Computed values

C54 TiGe2 by PET-OMat-S (machine-learned potential) => V/N 16 Å³ per atom; vs experimental value: volume = 15.97 Å³/atom (diffraction)
Al3GaPAs3 in No. 160 by DFT-PBE => V/N 23 Å³ per atom
NiCo3Si4 in No. 146 by DFT-PBE => V/N 11 Å³ per atom
Ga2PSb in No. 156 by DFT-PBEsol => V/N 24 Å³ per atom
NiPt4W2Si5 in No. 6 by DFT-PBEsol => V/N 14 Å³ per atom
zinc blende AlAs by r2SCAN+D3(BJ) => V/N 23 Å³ per atom; vs experimental value: volume = 22.67 Å³/atom (diffraction)
AuCoSi2 in No. 31 by DFT-PBEsol => V/N 14 Å³ per atom
Cu2AgCo in No. 156 by PET-OMat-S (machine-learned potential) => V/N 13 Å³ per atom
CsCl-type CsBr in Pm-3m by DFT-r2SCAN => V/N 40 Å³ per atom
wurtzite LiCl by vdW-DF-cx => V/N 21 Å³ per atom; vs experimental value: LiCl (Fm-3m): volume = 17.00 Å³/atom (diffraction)
ZnCdSn2O6 in Cm by PBE+D3 => V/N 14 Å³ per atom
CuSnO2 in P4mm by PBE+D3 => V/N 16 Å³ per atom
Sn3Si4Ge in No. 146 by SevenNet-0 (machine-learned potential) => V/N 24 Å³ per atom
W2AlAgO8 in No. 13 by DFT-PBEsol => V/N 11 Å³ per atom
Zn2CdMgO4 in No. 6 by PBE+D3(BJ) => V/N 13 Å³ per atom
Hg2K in No. 74 by PET-OMAD-S (machine-learned potential) => V/N 30 Å³ per atom; vs experimental value: volume = 30.55 Å³/atom (diffraction)